| compound | space group | system | experiment | functional | remark | volume [Å³ per atom] |
|---|---|---|---|---|---|---|
| beta-silicon nitride | - | starting from the P63 structure | volume 10.40 Å³/atom (295 K, diffraction) | DFT (LDA) | - | 10 |
| platinum disulfide (PtS2) | P-3m1 | -0.8% [1-100] uniaxial strain | unstrained PtS2 (P-3m1): volume 18.26 Å³/atom (diffraction) | PBE+D3(BJ) | - | 17 |
| AgIn2Ge2 | I4_1/amd | - | - | DFT-PBE | - | 24 |
| AlBNAs | R3m | (10-10) plane strained biaxially by -2.25% | - | DFT (LDA) | - | 12 |
| CoPt2RuSi4 | Pm | at 4.5 GPa | - | MACE-MPA-0 (machine-learned potential) | - | 14 |
| ordered NiSi0.75Ge0.25 | Pm | (010) plane strained biaxially by -1.2% | - | MACE-MPA-0 (machine-learned potential) | - | 12 |
| BaPbHfZrO6 | Pmmm | (001) plane strained biaxially by -1.5% | - | PET-OMat-S (machine-learned potential) | - | 14 |
| ordered Ta0.5Nb0.5Sb | Imm2 | - | - | PET-OMAD-S (machine-learned potential) | - | 21 |
| CrVS4 | P-6m2 | +1.5% biaxial strain in the (0001) plane | - | PBE+D3(BJ) | - | 16 |
| NbW | Cmmm | - | - | DFT-PBE | - | 17 |
| Ba2ScBiO6 | P4/mmm | - | - | DFT-PBE | - | 15 |
| ordered Hg0.5Zn0.5Te | P3m1 | ordered P3m1 structure with 33% unlike-atom pairs | - | PET-MAD-S 1.6+D3(BJ) (machine-learned potential) | - | 31 |
| AlInGa4As6 | Cm | (001) plane strained biaxially by +2.4% | - | MACE-MPA-0 (machine-learned potential) | - | 25 |
| CuAu-ordered GaSb0.5As0.5 | P-4m2 | - | - | DFT (r2SCAN) | - | 26 |
| CaZrO2S | P4/mmm | - | - | MACE-MPA-0 (machine-learned potential) | - | 18 |
| InAl2GaAs3Sb | P1 | ordered P1 structure with 54% unlike-atom pairs | - | DFT (r2SCAN) | - | 26 |
| NbRuS4 | P21/c | at 5 GPa | - | DFT-PBE | - | 16 |
| tetragonal lead titanate | P4mm | (001) plane strained biaxially by +0.8% | unstrained PbTiO3 (P4mm): volume 12.68 Å³/atom (298 K, diffraction) | DFT-PBE | doubtful: it relaxed to a cell whose proportions differ from the given one's by over 8% | 14 |
| RbSrLaTeO6 | F-43m | at 1.5 GPa | - | PET-OMat-S (machine-learned potential) | - | 16 |
| Sc2Ge2Se5 | P-3m1 | - | - | DFT (LDA) | - | 22 |
| tungsten trioxide (WO3) | Pm-3m | - | WO3 (P21/c): volume 13.24 Å³/atom (diffraction) | PET-OMAD-S (machine-learned potential) | - | 14 |
| MgSn2O4 | Imma | - | - | SevenNet-0 (machine-learned potential) | - | 14 |
| Na2MnCl4 | Pbam | spins ferromagnetic | Na2MnCl4 (Pbam): volume 22.66 Å³/atom (diffraction) | RPBE | - | 25 |
| YAlN2 | R3m | - | - | PET-OMat-S (machine-learned potential) | - | 14 |